| compound | space group | system | functional | remark | result | measured |
|---|---|---|---|---|---|---|
| AlNi6Zr | P4/mmm | pressure: 16 GPa | TM | - | mean atomic volume 11 Å³ per atom | - |
| AlCuMg | Imma | pressure: 10 GPa | r2SCAN | - | a-axis length 4.965 Å; b-axis length 5.045 Å; cell parameter along the c axis 6.807 Å; calculated density 4.473 g/cm³; ⟨dNN⟩ 2.571 Å; minimum first-shell coordination distance d_min of Al 2.455 Å | - |
| Cl7RbSc2 | Cmmm | +3% isotropic strain within the (001) plane | evGW@r2SCAN | - | calculated electronic band gap 6.6 eV | - |
| BaCaGa4O8 | Imm2 | pressure: 5 GPa | PBEsol | - | mean atomic volume 13 Å³ per atom | BaCaGa4O8 (Imm2) at ambient pressure: volume 14.01 Å³/atom (293 K, diffraction) |
| As4GaIn4P | Imm2 | ε = -2.4% along [010], all other strain components zero | HISS | - | calculated electronic band gap 1.1 eV | - |
| F | R-3m | - | LDA | - | lowest ω_opt(Γ) (< 0 if imaginary) 46.79 cm-1 | - |
| Y2W2S9 | P-1 | - | HISS | - | calculated electronic band gap 1.3 eV | - |
| Ba3CaSe4 | Cmmm | - | mBEEF | - | hole effective mass (harmonic mean over directions) 0.567 m_0 | - |
| H6SnSr | Fm-3m | - | HSE06 | - | mean atomic volume 19 Å³ per atom | - |
| Br3I5V4 | Cm | - | LDA | not the ground state | maximum local spin moment 2.976 μ_B | - |
| TaHfWMo | F-43m | on the lattice of TaNbWMo | HSE06 | - | density of states N(E) averaged over approximately EF ± 0.2 eV 0.894 states/eV per atom; mean Fermi speed 6.920 10⁵ m/s | - |
| Ba3CdN2O | P4/mmm | - | PBEsol | - | lowest ω_opt(Γ) (< 0 if imaginary) 38.36 cm-1 | - |
| Cd2Te5Zn3 | I-4m2 | - | PBEsol | doubtful | average high-frequency dielectric constant 9.112; directionally averaged lattice thermal conductivity κL at 300 K 5.604 W/m·K; κph(300 K) perpendicular to the c axis 6.314 W/m·K; average κL at 300 K (isotopically pure) 5.720 W/m·K; long-wavelength index of refraction (isotropic average) 3.019 | - |
| GeSr4Te5 | I4/mmm | - | r2SCAN | - | calculated electronic band gap 1.3 eV | - |
| CsS2Sc | P6_3/mmc | -4.5% axial strain in the [1-100] direction | HISS | - | calculated electronic band gap 2.8 eV | - |
| BLiS2 | I-42d | - | r2SCAN | - | εs 8 | - |